DFT results

r2SCAN+rVV10 predicts that MgZrTe3 (space group I41/amd) has an average volume per atom of 31.9 Å³/atom. GGA-PBEsol predicts that tetragonal LuCr₂Ga₄ (space group #139) has an average volume per atom of 14.7 Å³/atom. r2SCAN+rVV10 predicts that orthorhombic Cu₄Bi₂O (space group #38) has an average volume per atom of 16.6 Å³/atom. r²SCAN gives orthorhombic RbCdInBi₂ (space group #67) an average volume per atom of 35.8 Å³/atom. r²SCAN predicts that triclinic Sr₂RuIO₆ (space group #2) has an average volume per atom of 15.3 Å³/atom. r2SCAN+rVV10 predicts that Sc2ZrO5 (space group P1) (no spin) has an average volume per atom of 11.9 Å³/atom. r²SCAN predicts that ReN2 (space group P21/c) has an average volume per atom of 8.9 Å³/atom. r2SCAN+U+rVV10 gives orthorhombic Bi₂Ni₂O₅ (space group #18) an average volume per atom of 12.8 Å³/atom. Experiment gives ScBO3 (R-3c) a volume of 9.93 Å³/atom (diffraction). r²SCAN predicts that calcite-type ScBO₃ (space group #167) has an average volume per atom of 10.0 Å³/atom. r2SCAN+U+rVV10 predicts that monoclinic CrWF₇ (space group #4) has an average volume per atom of 13.2 Å³/atom. r2SCAN+rVV10 gives cubic Cs₈TeS (space group #225) an average volume per atom of 77.0 Å³/atom. r²SCAN gives orthorhombic Th₂Rh₂Ga (space group #71) an average volume per atom of 21.3 Å³/atom.